PtCuAl (P3m1), at 9 GPa by r²SCAN -> minimum optical phonon frequency ω_min at the Γ point (imaginary modes negative) 92.22 cm⁻¹
GeSi2O6 (C2), +1.2% biaxial strain in the (010) plane by LDA -> energy relative to the unstrained structure 1.333 meV per atom, mean in-plane stress (negative in compression) 1.445 GPa
AuAg12In3 (Pmmm), -0.8% uniaxial strain along [010] by GGA-PBEsol -> cell volume per atom 17.4 Å³ per atom
wurtzite AlAs (P63mc) by GW (G0W0@LDA) -> calculated E_gap 2.12 eV [expt.: AlAs (F-43m): band gap 2.17 eV (300 K)]
Al2PBi (R3m) by LDA (remark: doubtful) -> density of states within about 0.2 eV of the Fermi energy 0.055 states/eV per atom
CoCu (R-3m) by MEAM (force field) -> G_VRH 67.04 GPa, aggregate Young's modulus Y (VRH) 180.6 GPa, relative energy vs. the P-6m2 polymorph -0.76 meV per atom, Voigt-Reuss-Hill Poisson ratio ν_VRH 0.347, v_L (polycrystal) 5.719 km/s, v_t (polycrystal) 2.766 km/s
HfSi3O8 (P2), +1.5% biaxial strain in the (001) plane by GGA-PBE -> cell volume per atom 9.1 Å³ per atom
LaNi2BO6 (R32) by GGA-PBE -> net spin moment 0.20 μB per atom
TiTaAl6 (Cmmm), +1.5% biaxial strain in the (010) plane by rev-vdW-DF2 -> density of states within about 0.2 eV of the Fermi energy 0.321 states/eV per atom
ZrWN (Cm), on the lattice of TiWN by r²SCAN -> mean NN distance 2.052 Å, average nearest-neighbor distance at the 3-coordinate Zr site 2.123 Å
K3NiFeO4 (Cmcm) by PBE+U -> cell volume per atom 17.0 Å³ per atom
Ga3AlAs4 (Cm) by GGA-PBEsol -> a-axis lattice constant 13.21 Å, unit-cell parameter b 8.020 Å, unit-cell parameter c 9.585 Å, mass density 4.836 g cm⁻³, mean NN distance 2.458 Å, cell angle beta (conventional cell) 133.6 degrees
CO2 (P6222) by PET-MAD-S 1.6 (machine-learned potential) -> cell volume per atom 8.0 Å³ per atom [expt.: CO2 (Pa-3): volume 14.82 Å³/atom (150 K, diffraction)]
Ge8SSe5Te2 (Pm) by LDA -> m_h* (harmonic average over directions) 0.370 mₑ
VCl3 (R-3), +1% biaxial strain in the (0001) plane by r²SCAN (remark: not the ground state) -> net spin moment 0.00 μB per atom
K (Fm-3m) by GGA-PBE -> density of states within about 0.2 eV of the Fermi energy 0.654 states/eV per atom, avg. Fermi velocity v_F 8.961 10⁵ m/s, elastic stiffness coefficient c11 4.42 GPa, elastic stiffness coefficient c12 8.05 GPa, elastic stiffness coefficient c44 5.03 GPa
GeSiO4 (I41md) by PBE+D3(BJ) -> cell volume per atom 8.8 Å³ per atom
InScO3 (P63/mmc) by MACE-MPA-0 (machine-learned potential) -> cell volume per atom 13.2 Å³ per atom
alpha-cristobalite SiO2, at 8 GPa by non-SCC DFTB (tight binding) -> cell volume per atom 10.0 Å³ per atom [expt.: SiO2 (P41212) at ambient pressure: volume 14.35 Å³/atom (diffraction)]
WTi3Si2V2 (Pm) by MACE-MPA-0 (machine-learned potential) (remark: doubtful) -> G_VRH 47.27 GPa, aggregate Young's modulus Y (VRH) 128.2 GPa, Voigt-Reuss-Hill Poisson ratio ν_VRH 0.356, v_L (polycrystal) 5.550 km/s, v_t (polycrystal) 2.626 km/s, Debye temperature derived from elastic moduli 359.1 K
InGaPAs (I212121) by GGA-PBE (remark: doubtful: the gap is so narrow that the bands may be inverted) -> m_h* (harmonic average over directions) 0.052 mₑ
GaYN2 (Pmc21) by SevenNet-l3i5 (machine-learned potential) -> B_0 132 GPa
Ge3SnS2Te2 (P4/mmm), at 0.5 GPa by r²SCAN -> a-axis lattice constant 4.136 Å, unit-cell parameter c 11.57 Å, mass density 5.501 g cm⁻³, mean NN distance 2.850 Å, min. Te–1NN distance 2.842 Å, longest Te–neighbour distance in the first coordination sphere 2.945 Å
tetragonal PbBi2Nb2O9, at 16 GPa by PBE+D3(BJ) -> relative change in volume ΔV/V_0 -10.38 %
TaPtGe (P4/nmm) by PET-MAD-S 1.6 (machine-learned potential) -> cell volume per atom 16.8 Å³ per atom
MgZnSe2 (P63mc), at 4 GPa by HSE06@PBE -> calculated minimum direct band gap 3.051 eV
FePb2TaS6 (Fm-3m) by r²SCAN (remark: doubtful: it includes the strain energy of another functional's geometry) -> ΔH_f -0.52 eV atom⁻¹
Mo2SeTe3 (P3m1) by PBE+D3(BJ) -> a-axis lattice constant 3.440 Å, unit-cell parameter c 13.44 Å, mass density 7.882 g cm⁻³, mean NN distance 2.657 Å
Al3PAs2 (P3m1), +2.4% biaxial strain in the (0001) plane, other dimensions held by GGA-PBEsol -> energy relative to the unstrained structure 14.06 meV per atom, mean in-plane stress (negative in compression) 4.099 GPa
SiGe (P21/m), -1.2% biaxial strain in the (001) plane by Tersoff (force field) -> cell volume per atom 20.9 Å³ per atom
WMo (Cmmm), +2% biaxial strain in the (100) plane, other dimensions held by GGA-PBEsol -> calculated E_gap 0.00 eV
TlGaS2 (P-6m2) by r2SCAN+D3(BJ)-ATM+SOC -> ΔH_f -0.50 eV atom⁻¹